Compound  Symmetry  Case  experiment  Theory  Remark  Result
In4S3Te3  C2/m  -  -  DFT (LDA)  -  V/N 26.4 Å³ per atom
monoclinic Ga₂In₂AsSb₃  No. 8  +1.5% biaxial strain in the (001) plane, other dimensions held  -  PBE0  -  calculated VBM–CBM gap 0.78 eV
GeCrTe₃  -  two-dimensional (2D) nanosheet, +1.2% biaxial strain in its plane  -  TPSS  -  VBM depth below vacuum 5.11 eV
tetragonal PtW₂Ge₅  No. 123  -  -  PET-OMat-S (machine-learned potential)  -  E_form 0.45 eV/atom
tetragonal FeNb₄GeSi₂  No. 140  -  -  DFT-PBE  -  maximum site-projected spin moment 2.230 μB
B4 MgO  -  -  MgO (Fm-3m): Debye temperature = 946 K (limit as T approaches 0 K); MgO (periclase, Fm-3m): longitudinal speed of sound = 9.7 km/s (298 K, isotropic aggregate (VRH)), transverse speed of sound = 6.01 km/s (298 K, isotropic average from elastic moduli); MgO (phase not stated): Poisson's ratio = 0.18 (zero pressure)  DFT-r2SCAN  -  elastic constant C33 123.5 GPa; elastic constant C44 65.77 GPa; ν_VRH 0.330; polycrystalline longitudinal elastic wave velocity vl 8.111 km/s; speed of sound (shear waves, polycrystal) 4.086 km/s; Debye temperature ΘD from the average sound velocity 600.4 K
cubic SrTiO3  Pm-3m  -  shear modulus = 117 GPa (perovskite, isotropic aggregate value), Young's modulus = 267 GPa, C11 = 318 GPa (cubic, single crystal, 298 K), C12 = 103 GPa (cubic perovskite), C44 = 124 GPa (cubic perovskite, 298 K), Poisson's ratio = 0.23  rigid-ion Morse (force field)  -  G_VRH 96.33 GPa; Hill-averaged Young's modulus 242.8 GPa; elastic constant C11 255.1 GPa; elastic constant C12 125.9 GPa; elastic constant C44 125.9 GPa; ν_VRH 0.261
tetragonal Ta₂O₅  No. 139  -  Ta2O5 (Pmmm): volume = 12.73 Å³/atom (diffraction)  DFT (LDA)  -  V/N 18.5 Å³ per atom
rhombohedral InYN₂  No. 166  -  -  DFT-PBE  doubtful: it includes the strain energy of another functional's geometry  E_form -0.74 eV/atom
triclinic AlMnO₃  No. 2  +2.4% biaxial strain in the (001) plane  -  MACE-MPA-0 (machine-learned potential)  -  V/N 10.2 Å³ per atom
Co3Ni3Cd2C2  P4mm  +0.5% biaxial strain in the (110) plane  -  DFT (LDA)  -  density of electronic states g(E) within roughly 0.2 eV on either side of the Fermi level 0.737 states/eV per atom; maximum site-projected spin moment 0.001 μB
trigonal ZnSn₂S₃  No. 164  -  -  PET-OMAD-S (machine-learned potential)  -  bulk modulus B 68 GPa
α-quartz SiO₂  No. 152  -  SiO2 (P42/mnm): optical gap = 8.75 eV (single crystal, 290 K, optical absorption threshold)  GW (G0W0 from PBEsol)  -  calculated minimum direct band gap 9.181 eV
cubic Ga₄As₃P  No. 215  on the lattice of In4As3P  -  GFN1-xTB (tight binding)  -  minimum optical phonon frequency ω_min at the Γ point (imaginary modes negative) 75.18 1/cm
orthorhombic Ti₃SrBa₂O₉  No. 65  +2.4% uniaxial strain along [100], other dimensions held  -  AM05  -  electron effective mass m* 0.57 m_0
trigonal ZnCoOS  No. 156  -2.4% biaxial strain in the (0001) plane  -  DFT-PBEsol  -  V/N 14.2 Å³ per atom